First-principles data

## cubic In<sub>31</sub>VN<sub>32</sub> (#221)
r²SCAN results
computed band gap: 0.00 eV

## orthorhombic Bi<sub>2</sub>Te<sub>2</sub>S (#62)
r2SCAN+rVV10 results
formation energy: -0.28 eV/atom

## triclinic Ga<sub>15</sub>IrSe<sub>40</sub> (#1)
r2SCAN+rVV10 results
shear modulus: 13 GPa
Young's modulus: 33 GPa

## UTaO5 (P2221)
HSE results
computed least direct gap: 3.19 eV

## cubic Ti<sub>2</sub>MoIr (#225), (211) slab
r2SCAN+rVV10 results
work function: 4.05 eV

## CoFeTi4S8 (P-1)
r²SCAN results
remark: 43% if the elements aren't told apart
share of the equilibrium shape on its main form of face: 34 %

## Cu2GaAlS4 (I-4), interstitial Co
the study of a defect (r2SCAN, against HSE06's band edges) results
defect's formation energy in mid-gap, under the growth that favours it: 2.37 eV
interstitial's formation energy in mid-gap, from its element: 2.37 eV

## defect chalcopyrite CdIn<sub>2</sub>Se<sub>4</sub>, no spin
r2SCAN+rVV10 results
volume: 28.6 Å³/atom

## double perovskite Sr<sub>2</sub>NiUO<sub>6</sub>
r2SCAN+U results
density: 6.92 g/cm³
energy above competing phases: 21 meV/atom

## BePt17O36 (P-3m1)
HSE results
computed band gap: 0.00 eV

## tetragonal La<sub>5</sub>Pd<sub>2</sub>Sb (#140), (001) slab
r²SCAN results
remark: on the Sb side of (001), S next to La, H to La and Pd
energy of H2S's fragments side by side in r2SCAN: -2.38 eV

## CuZn2GaS4 (I-4)
HSE results
formation energy: -0.85 eV/atom

## stannite-type Cu<sub>2</sub>FeSnSe<sub>4</sub>, (001) slab
r²SCAN results
remark: may be polar
surface energy: 0.83 J/m2

## BaPdSi (P213), (221) surface
r²SCAN results
surface energy: 0.97 J/m2

## K3BiAs6Se12 (P-3)
r²SCAN results
magnetic moment: 0.00 μB/atom

## tetragonal Ag<sub>2</sub>GaBSe<sub>4</sub> (#82)
an optimally tuned hybrid with spin-orbit coupling results
computed band gap: 2.22 eV

## W31Zn (Fm-3m), (331) surface
r²SCAN results
surface energy: 3.69 J/m2

## tetragonal YNiBN (#129)
r2SCAN+rVV10 results
volume: 11.3 Å³/atom

## orthorhombic Ba<sub>4</sub>CoNbO<sub>8</sub> (#65)
r²SCAN results
largest atomic moment: 2.88 μB
magnetisation: 0.00 T
lead of parallel spins over the best other order: -20 meV per magnetic atom

## PtTl (P63/mmc), (20-21) surface
RPBE results
work function: 4.16 eV

## tetragonal CeGeSi (#109)
r²SCAN results
remark: the magnetic order is undecided
largest atomic moment: 0.92 μB
magnetisation: 0.00 T
size of the spin polarisation at Fermi level: 0.00 %

## Nd<sub>2</sub>Hf<sub>2</sub>O<sub>7</sub> pyrochlore
r²SCAN results
remark: 4f levels left out
computed least direct gap: 4.47 eV
measured: band gap = 5.0 eV (single crystal, ultraviolet absorption)

## tetragonal CuInGeTe<sub>4</sub> (#82)
r2SCAN+rVV10 results
formation energy: -0.20 eV/atom

## layered perovskite Ca<sub>2</sub>Nb<sub>2</sub>O<sub>7</sub> (#4), substitutional Na on the Ca site
the study of a defect (r2SCAN, against HSE06's band edges, with one trapped carrier's self-interaction removed) results
defect's formation energy in mid-gap, under the growth that favours it: 0.50 eV